First-principles data

wurtzite ZnTe (P63mc), -1.5% biaxial strain in the (0001) plane by PBEsol -> a-axis lattice constant 4.217 angstrom, cell parameter along the c axis 7.105 angstrom, density 5.858 g/cc, nearest-neighbor distance averaged over all atoms 2.605 angstrom, minimum first-shell coordination distance d<sub>min</sub> of Te 2.605 angstrom, largest Te–ligand distance in the first coordination shell 2.625 angstrom; vs observed: unstrained ZnTe (F-43m): density 5.51 g/cm³ (300 K); unstrained ZnTe (hexagonal high-temperature form, P63mc): a = 4.31, c = 7.09 Å (high-temperature form, above 430 C)
demicheleite-(Br) (bismuth sulfobromide), +2.4% uniaxial deformation along [010] by PBE+D3(BJ) -> volume per atom 26.9 Å^3/atom; vs observed: unstrained BiSBr (Pnma): volume 26.00 Å³/atom (diffraction)
HfTi<sub>4</sub>Se<sub>10</sub> (No. 164), under biaxial strain of +1.6% in the (0001) plane by PBE (remark: doubtful: the average over energy may be far from the value at the Fermi level itself, and can even change the other way) -> N(E) within ~0.4 eV of E<sub>F</sub> 0.292 states/eV per atom
AlPN<sub>2</sub> (No. 156) by r²SCAN+D3(BJ) -> N(E) within ~0.4 eV of E<sub>F</sub> 0.150 states/eV per atom
CdI2-type magnesium iodide, (0001) biaxial strain, ε<sub>∥</sub> = +2.4%, ε<sub>⊥</sub> = 0 by LDA (remark: doubtful) -> CBM effective mass 0.23 m_e
hafnium titanate (HfTiO<sub>4</sub>) (No. 115), external pressure of 20 GPa by LDA+U -> computed E<sub>g</sub>^dir 2.863 eV
ScZn<sub>3</sub>Ag<sub>4</sub> (No. 229) by PBE -> volume per atom 17.3 Å^3/atom
tetragonal platinum(II) sulfide by r²SCAN (remark: without LO-TO splitting) -> highest phonon wavenumber at q = 0 (without LO–TO splitting) 475 cm^-1
TlInN<sub>2</sub> (No. 8), +3% shear deformation between [001] and [010] by AM05 -> strain energy 2.102 meV per atom, shearing stress 1.368 GPa
GeWO<sub>5</sub> (No. 25) by PBEsol -> formation energy -1.74 eV/atom
TiZrN<sub>2</sub> (No. 187), in the unit cell of HfZrN<sub>2</sub> by PBE -> N(E) within ~0.2 eV of E<sub>F</sub> 0.644 states/eV per atom, average Fermi velocity 2.664 10⁵ m/s, near-E<sub>F</sub> spin polarization 28.04 %, maximum spin magnetic moment on a single atom 0.410 Bohr magnetons
BaMg2Bi2 (P-3m1), +3% biaxial strain in the (0001) plane by PBE (remark: without LO-TO splitting) -> highest phonon wavenumber at q = 0 (without LO–TO splitting) 216 cm^-1